DFT results

Compound, Symmetry, measured, Functional, Computed bandgap [eV]
tetragonal intermetallic Sc3Cu2, P4/mbm, -, DFT-r2SCAN, 0.00
monoclinic Ge1 Ir1 Se4, C2/m, -, r²SCAN+rVV10, 0.00
C12H8CdN2O5, P-1, -, DFT-HSE06, 3.51
Gd3BiO4Cl4, Amm2, -, DFT-HSE06, 5.18
PtBi2Se, R-3m, -, DFT-HSE06, 0.00
orthorhombic C1 S3 Sc4, Cmmm, -, DFT-HSE06, 0.00
triclinic F5 Mn3 O1, P-1, -, DFT-HSE06, 1.60
rhombohedral iron palladium nitride Fe6Pd12N, R-3m, -, DFT-r2SCAN, 0.00
trigonal iron indium iridium oxide FeInIrO6, P-31c, -, DFT-HSE06, 1.22
cubic lithium zinc phosphide, F-43m, band gap 2.04 eV (half-Heusler), DFT-HSE06, 1.88
orthorhombic Fr2 Ge1 P2, Ibam, -, DFT-HSE06, 1.75
monoclinic rubidium silver copper fluoride RbAgCuF6, C2, -, DFT-HSE06, 2.54
BaGdCuSe3, Cmcm, "optical gap 1.96 eV (at an unstated temperature, by diffuse reflectance)", DFT-HSE06, 1.79
monoclinic As2 B1 Rb3, C2/c, -, DFT-HSE06, 2.12
orthorhombic intermetallic Rb3Al2Bi3, Cmcm, -, r²SCAN+rVV10, 0.63
trigonal bismuth tin selenide Bi2Sn2Se5, P-3m1, -, DFT-HSE06, 0.59
tetragonal radium vanadium oxide Ra3VO5, I4/mcm, -, r²SCAN+U, 1.06
triclinic Au2 Cl2 S1, P-1, -, DFT-HSE06, 0.49
TlAlGeO4, P31c, -, DFT-HSE06, 5.24
orthorhombic calcium gadolinium copper telluride CaGdCuTe3, Cmcm, -, r²SCAN+rVV10, 0.77
rhombohedral Ca1 Cu3 Mn3 O12 Ru1, R-3, -, DFT-HSE06, 0.25
orthorhombic K2 Mo1 Na2 O12 W3, Amm2, -, DFT-HSE06, 0.00
V3Te4Se2, C2/m, -, DFT-HSE06, 0.00
rhombohedral rhodium trifluoride, R-3c, -, DFT-r2SCAN, 1.37